Compound  Space group  Case  experimental value  Method  Remark  Result
MgSiO3  R3c  -  MgSiO3 (enstatite, Pbca): band gap 8.8 eV (300 K, normal-incidence specular reflectance)  rSCAN  -  calculated widest gap near the Fermi level 6.218 eV; calculated gap between filled and empty levels 6.218 eV
tetragonal YSc2InN4 (yttrium scandium indium nitride)  I-4m2  -  -  PBEsol  -  lattice constant a 4.623 Å; lattice constant c 9.232 Å
3R-niobium diselenide  -  2D sheet, 1L  NbSe2 (P63/mmc): work function 5.9 eV  LDA  -  work function 5.78 eV
Pt2PdNiSi4  Pm  -  -  PET-OMat-S (machine-learned potential)  -  formation energy -0.58 eV per atom
monoclinic aluminum niobate  -  (100) facet, slab thickness = 11.6 Å  -  PBE  -  ionization potential 7.77 eV
Cu  Fm-3m  (110) surface, 3.9 Å film  Cu (Fm-3m): mean surface energy 1.65 J/m²  MEAM (force field)  -  surface energy 1.41 J/m²
Ca2Cu6P5  I4/mmm  Te substituting for P (site 1 of 3), 20% Te  -  r²SCAN  -  density of states within about 0.4 eV of the Fermi level 0.290 states/eV per atom
rhombohedral zinc tin nitride  R3m  Ag at the Zn position, on 1 of 7 sublattice sites  -  PBEsol  doubtful: the moment doesn't fit the electron count, so bands are partly filled on this k-mesh  net spin moment of the cell 0.629 μB; largest spin moment on one atom 0.108 μB
In4NPAs2  Cm  (010) surface, 8.3 Å film  -  PET-OMat-S (machine-learned potential)  -  surface energy 0.44 J/m²
orthorhombic Mo2WAl intermetallic  Imm2  -  -  r²SCAN  -  volume 15.5 Å³ per atom
orthorhombic Pt10GaAlP2 (platinum gallium aluminum phosphide)  Pmmm  -  -  PBE  -  density of states within about 0.4 eV of the Fermi level 0.208 states/eV per atom
monoclinic ordered Ta0.5Nb0.5S2  P2/m  -  -  PET-MAD-S 1.6 (machine-learned potential)  doubtful: it includes the strain energy of another functional's geometry  formation energy -1.18 eV per atom